Simulation summary

Measurements on unstrained MgTi2O4 (spinel, Fd-3m) find a density of 4.05 g/cm³ (pycnometry). r²SCAN predicts that MgTi2O4 (space group Fd-3m) (-1.6% biaxial strain in the (001) plane) has a ρ_calc of 4.090 g cm⁻³, a mean nearest-neighbor separation of 1.968 Å, a shortest bond length from Ti to its first coordination sphere of 2.038 Å, a longest Ti bond length in the first coordination shell of 2.052 Å and a strain component in the direction normal to (001) of 1.875 %.

PBEsol gives Mn3Ni2Si (space group Fd-3m) (+1.5% biaxial strain in the (001) plane) a ρ_calc of 6.961 g cm⁻³, a mean nearest-neighbor separation of 2.378 Å, a shortest bond length from Si to its first coordination sphere of 2.290 Å, a longest Si bond length in the first coordination shell of 2.319 Å and a strain component in the direction normal to (001) of -1.051 %.

PBEsol gives Co₃Ru (space group P6̄m2, No. 187) a ρ_calc of 10.24 g cm⁻³, a mean nearest-neighbor separation of 2.456 Å, an a-axis length of 2.554 Å, a length of lattice vector c of 7.974 Å and a mean distance d_avg of the 12 nearest atoms from the Ru site of 2.540 Å.

PBE+D3(BJ) gives ordered ReS₀.₅Se₁.₅ (space group P3m1, No. 156) a ρ_calc of 9.631 g cm⁻³, a mean nearest-neighbor separation of 2.482 Å, an a-axis length of 3.180 Å, a length of lattice vector c of 12.63 Å and a mean distance d_avg of the 6 nearest atoms from the Re site of 2.502 Å.

PBEsol gives silver monohydride (space group P6₃mc, No. 186) a ρ_calc of 8.333 g cm⁻³, a mean nearest-neighbor separation of 1.916 Å, an a-axis length of 3.149 Å, a length of lattice vector c of 5.052 Å and a mean distance d_avg of the 4 nearest atoms from the H site of 1.917 Å.

Experimentally, TaC (Fm-3m) has a density of 14.5 g/cm³ (cubic, 293 K) and a = 4.456 Å. PBEsol gives B1 tantalum(IV) carbide a ρ_calc of 14.62 g cm⁻³, a mean nearest-neighbor separation of 2.221 Å, an a-axis length of 4.442 Å and a mean distance d_avg of the 6 nearest atoms from the Ta site of 2.221 Å.

r²SCAN gives C₃Si₅ (space group Cmm2, No. 35) a ρ_calc of 2.982 g cm⁻³, a mean nearest-neighbor separation of 1.806 Å, an a-axis length of 5.757 Å, a lattice parameter b of 6.505 Å, a length of lattice vector c of 5.248 Å and a mean distance d_avg of the 4 nearest atoms from the C site of 1.818 Å.

Measurements on FeNi (tetrataenite, P4/mmm) find a density of 8.275 g/cm³ (calculated from cell). PBEsol gives FeNi (space group R3̄m, No. 166) a ρ_calc of 8.845 g cm⁻³, a mean nearest-neighbor separation of 2.470 Å, an a-axis length of 2.470 Å, a length of lattice vector c of 12.21 Å and a mean distance d_avg of the 12 nearest atoms from the Fe site of 2.477 Å.

Experiment gives SiC (4H, P63mc) a density of 3.2 g/cm³. PBEsol predicts that carborundum (space group P6̄m2, No. 187) has a ρ_calc of 3.720 g cm⁻³, a mean nearest-neighbor separation of 2.081 Å, an a-axis length of 2.839 Å, a length of lattice vector c of 2.564 Å and a smallest separation between any silicon atom and another atom of 2.081 Å.

rev-vdW-DF2 gives Sn2Ta4C3Ge3 (space group P3m1) a ρ_calc of 9.170 g cm⁻³, a mean nearest-neighbor separation of 2.305 Å, an a-axis length of 3.252 Å, a length of lattice vector c of 24.02 Å and an avg. 1NN shell distance (Ta site) of 2.414 Å.

PBE gives HfTi₂VS₈ (space group Pmmm, No. 47) a ρ_calc of 3.968 g cm⁻³, a mean nearest-neighbor separation of 2.397 Å, an a-axis length of 3.462 Å, a lattice parameter b of 8.363 Å, a length of lattice vector c of 8.408 Å and a mean distance d_avg of the 3 nearest atoms from the S site of 2.443 Å.

PBEsol predicts that SrB₁₂Si (space group P4/mmm, No. 123) has a ρ_calc of 2.860 g cm⁻³, a mean nearest-neighbor separation of 1.867 Å, an a-axis length of 4.147 Å, a length of lattice vector c of 8.285 Å and a mean distance d_avg of the 24 nearest atoms from the Sr site of 3.058 Å.

r²SCAN predicts that spinel NiIn₂O₄ has a ρ_calc of 6.622 g cm⁻³, a mean nearest-neighbor separation of 2.055 Å, an a-axis length of 8.908 Å and a mean distance d_avg of the 4 nearest atoms from the Ni site of 2.003 Å.

In experiments on SrAg4Sb2 (R-3m), a = 4.74, c = 25.029 Å (trigonal CaCu4P2-type, hexagonal setting, X-ray diffraction). PBE gives SrAg₄Sb₂ (space group R3̄m, No. 166) a ρ_calc of 7.544 g cm⁻³, a mean nearest-neighbor separation of 2.913 Å, an a-axis length of 4.785 Å, a length of lattice vector c of 25.39 Å and a mean distance d_avg of the 10 nearest atoms from the Sb site of 3.115 Å.

When LaMn2Si2 (I4/mmm) is measured, a = 4.108, c = 10.685 Å (diffraction). PBEsol gives LaMn₂Si₂ (space group I4/mmm, No. 139) a ρ_calc of 6.147 g cm⁻³, a mean nearest-neighbor separation of 2.506 Å, an a-axis length of 3.964 Å, a length of lattice vector c of 10.49 Å and a mean distance d_avg of the 16 nearest atoms from the La site of 3.199 Å.

PBEsol gives HgBe₃S₃Se (space group P3m1, No. 156) a ρ_calc of 4.838 g cm⁻³, a mean nearest-neighbor separation of 2.166 Å, an a-axis length of 3.606 Å, a length of lattice vector c of 12.28 Å and a mean distance d_avg of the 4 nearest atoms from the Be site of 2.177 Å.